Computed values

orthorhombic CsCdAuS₂ (cesium cadmium gold sulfide) (Cmme, No. 67) was studied in r2SCAN meta-GGA, where its volume per atom equals 28.9 Å^3/atom. As measured, CsCdAuS2 (Cmme) has a volume of 27.93 Å³/atom (diffraction).
Within r²SCAN+D3, orthorhombic LuNiSi₃ (lutetium nickel silicide) (Cmmm, No. 65) is found to have a volume per atom of 15.4 Å^3/atom.
cubic BaTiO₃ (Pm-3m, No. 221) was studied in vdW-DF2, where its volume per atom equals 13.7 Å^3/atom. When it is measured, the volume is 13.14 Å³/atom (298 K, diffraction).
CrB-type NbB was studied in SCAN, where its volume per atom equals 11.4 Å^3/atom. In experiments on it, the volume is 11.39 Å³/atom (diffraction).
Within r2SCAN meta-GGA, orthorhombic Pb₄V₂O₄(Se₂O₅)(SeO₃)₄ (Fdd2, No. 43) is found to have a volume per atom of 15.3 Å^3/atom. Measurements on Pb4V2O4(Se2O5)(SeO3)4 (Fdd2) find a volume of 15.07 Å³/atom (296 K, diffraction).
Within rVV10, hexagonal VCo₃ intermetallic (P6₃/mmc, No. 194) is found to have a volume per atom of 11.0 Å^3/atom. As measured, VCo3 (P6/mmm) has a volume of 11.21 Å³/atom (diffraction).
pyrite-type RuS₂ was studied in HSEsol, where its volume per atom equals 14.3 Å^3/atom. Experimentally, RuS2 (Pa-3) has a volume of 14.72 Å³/atom (diffraction).
cubic CaTiO₃ (Pm-3m, No. 221) was studied in HSE06+D3, where its volume per atom equals 11.1 Å^3/atom. Measurements on CaTiO3 (Pnma) find a volume of 11.18 Å³/atom (diffraction).
Within rVV10, hexagonal TaFe₂ intermetallic (P6₃/mmc, No. 194) is found to have a volume per atom of 13.1 Å^3/atom.
Within DFT (PBEsol), matlockite-type SrClF (P4/nmm) is found to have a volume per atom of 19.2 Å^3/atom. Experiment gives it a volume of 19.74 Å³/atom (diffraction).
tetragonal ZrAu₂ intermetallic (I4/mmm, No. 139) was studied in revTPSS, where its volume per atom equals 18.3 Å^3/atom.
Tl3PS4 (Pnma) was studied in revTPSS, where its volume per atom equals 27.0 Å^3/atom. Experiment gives Tl3PS4 (Pnma) a volume of 26.53 Å³/atom (diffraction).